At the r2SCAN+rVV10 level, Zn2Pr2I (P-6m2, #187) shows a volume of 27 Å³/atom.

According to DFT (r2SCAN), Hf3AuCa24O32 (P4/mmm, #123) (remark: the magnetic order is undecided) has a net moment of 0.0 μB/atom.

According to DFT (r2SCAN), the (1 0 2) surface of Mg2CaBaP2F2 (P4/nmm, #129) has a surface energy of 0.8 J/m2.

At the DFT (r2SCAN) level, HfTa3Ga2 (Fmm2) shows a density of 13.75 g/cm³, an energy above competing phases of 20 meV/atom and a states at Fermi level of 0.51 per eV per atom.

At the DFT (r2SCAN) level, Al28Zr14C34F (R3, #146) (spin polarisation off) shows a density of 4.41 g/cm³, a cohesive energy of 6.28 eV/atom and a states at Fermi level of 0.075 per eV per atom.

At the r2SCAN+rVV10 level, a neutral vacant Ga site (Va_Ga) in Ga2SeS (R3m, #160) (in the gallium-rich limit) shows a defect formation energy of 2.8 eV.

Measurements on As4Se4 (P21/c) find a volume of 26.63 Å³/atom (diffraction). At the r2SCAN+rVV10 level, As4Se4 (P21/c) shows a volume of 27 Å³/atom.

According to DFT (r2SCAN), MgSn2O3 (Pnma) has a density of 5.47 g/cm³, an energy above competing phases of 98 meV/atom and a cohesive energy of 4.60 eV/atom.